When BaZn2As2 (Pnma) is measured, the volume is 23.19 Å³/atom (diffraction). According to r²SCAN, BaZn₂As₂ [P3̄m1] has a volume of 24 Å³ per atom. At the r²SCAN level, Mn₃Pt₁₂In [P4/mmm] shows a volume of 15 Å³ per atom. At the r²SCAN level, Hf15PbGe16 [Cm] shows a volume of 19 Å³ per atom. When Na3AlP2 (Ibam) is measured, the volume is 22.63 Å³/atom (diffraction). At the r²SCAN+rVV10 level, Na₃AlP₂ [Ibam] shows a volume of 22 Å³ per atom. Experimentally, YNiIn2 (Cmcm) has a volume of 20.52 Å³/atom (diffraction). At the r²SCAN level, YNiIn₂ [Cmcm] shows a volume of 21 Å³ per atom. According to r²SCAN, Cd₃SeS₂ [Cmc2₁] has a volume of 26 Å³ per atom. Experiment gives CsCr3O8 (Pnma) a volume of 15.12 Å³/atom (diffraction). At the r²SCAN+U level, CsCr₃O₈ [Pnma] shows a volume of 15 Å³ per atom. As measured, Mg4Nb2O9 (P-3c1) has a volume of 10.79 Å³/atom (diffraction). At the HSE06 level, corundum-type Mg₄Nb₂O₉ shows a volume of 11 Å³ per atom.